Computed values

Cs$_3$TiS$_3$ [Cmce], pH: 7 | a Pourbaix diagram (r²SCAN, with tabulated energies of ions and oxides) | driving force to decompose in water at pH 7 and 0 V: 0.66 eV per atom | share of its atoms other than O and H that dissolve or leave as gas at pH 7 and 0 V: 86 % | volume of the solids with oxygen that it turns into at pH 7 and 0 V, over its own: 0.1
CaSc$_7$In$_8$Te$_{16}$ [C2/m], pH: 7 | a Pourbaix diagram (r²SCAN+rVV10, with tabulated energies of ions and oxides) | driving force to decompose in water at pH 7 and 0 V: 0.67 eV per atom | share of its atoms other than O and H that dissolve or leave as gas at pH 7 and 0 V: 3 % | volume of the solids with oxygen that it turns into at pH 7 and 0 V, over its own: 0.2
MgCd3Te4 [I-42m], pH: 7 | a Pourbaix diagram (r²SCAN, with tabulated energies of ions and oxides) | driving force to decompose in water at pH 7 and 0 V: 0.20 eV per atom | share of its atoms other than O and H that dissolve or leave as gas at pH 7 and 0 V: 12 % | volume of the solids with oxygen that it turns into at pH 7 and 0 V, over its own: 0.0
ThFe4P12 [Im-3], pH: 7 | a Pourbaix diagram (r²SCAN, with tabulated energies of ions and oxides) | driving force to decompose in water at pH 7 and 0 V: 1.77 eV per atom | share of its atoms other than O and H that dissolve or leave as gas at pH 7 and 0 V: 94 % | volume of the solids with oxygen that it turns into at pH 7 and 0 V, over its own: 0.2
Mg$_2$Cr$_3$N$_5$ [R$\bar{3}$m], pH: 7 | a Pourbaix diagram (r²SCAN, with tabulated energies of ions and oxides) | driving force to decompose in water at pH 7 and 0 V: 1.26 eV per atom | share of its atoms other than O and H that dissolve or leave as gas at pH 7 and 0 V: 70 % | volume of the solids with oxygen that it turns into at pH 7 and 0 V, over its own: 0.8
YHf2Zr10C8O8 [R-3m], pH: 7 | a Pourbaix diagram (r²SCAN, with tabulated energies of ions and oxides) | driving force to decompose in water at pH 7 and 0 V: 1.45 eV per atom | share of its atoms other than O and H that dissolve or leave as gas at pH 7 and 0 V: 43 % | volume of the solids with oxygen that it turns into at pH 7 and 0 V, over its own: 1.1
TaVAl$_2$B$_8$ [Pmma], pH: 7 | a Pourbaix diagram (r²SCAN, with tabulated energies of ions and oxides) | driving force to decompose in water at pH 7 and 0 V: 2.90 eV per atom | share of its atoms other than O and H that dissolve or leave as gas at pH 7 and 0 V: 67 % | volume of the solids with oxygen that it turns into at pH 7 and 0 V, over its own: 1.6
Cs$_5$Ge$_3$ [C2], pH: 7 | a Pourbaix diagram (r²SCAN, with tabulated energies of ions and oxides) | driving force to decompose in water at pH 7 and 0 V: 1.84 eV per atom | share of its atoms other than O and H that dissolve or leave as gas at pH 7 and 0 V: 100 % | volume of the solids with oxygen that it turns into at pH 7 and 0 V, over its own: 0.0
W$_2$B [P3$_2$21], pH: 7 | a Pourbaix diagram (r²SCAN, with tabulated energies of ions and oxides) | driving force to decompose in water at pH 7 and 0 V: 1.30 eV per atom | share of its atoms other than O and H that dissolve or leave as gas at pH 7 and 0 V: 100 % | volume of the solids with oxygen that it turns into at pH 7 and 0 V, over its own: 0.0
Li$_2$Pd$_2$Be [I4/mmm], pH: 7 | a Pourbaix diagram (r²SCAN, with tabulated energies of ions and oxides) | driving force to decompose in water at pH 7 and 0 V: 1.47 eV per atom | share of its atoms other than O and H that dissolve or leave as gas at pH 7 and 0 V: 40 % | volume of the solids with oxygen that it turns into at pH 7 and 0 V, over its own: 0.2
Sc$_3$Mg$_{12}$Si [P2$_1$/m], pH: 7 | a Pourbaix diagram (r²SCAN, with tabulated energies of ions and oxides) | driving force to decompose in water at pH 7 and 0 V: 4.42 eV per atom | share of its atoms other than O and H that dissolve or leave as gas at pH 7 and 0 V: 75 % | volume of the solids with oxygen that it turns into at pH 7 and 0 V, over its own: 0.3
TbYSb$_2$ [P4/mmm], pH: 7 | a Pourbaix diagram (r²SCAN+rVV10, with tabulated energies of ions and oxides) | driving force to decompose in water at pH 7 and 0 V: 1.65 eV per atom | share of its atoms other than O and H that dissolve or leave as gas at pH 7 and 0 V: 50 % | volume of the solids with oxygen that it turns into at pH 7 and 0 V, over its own: 0.0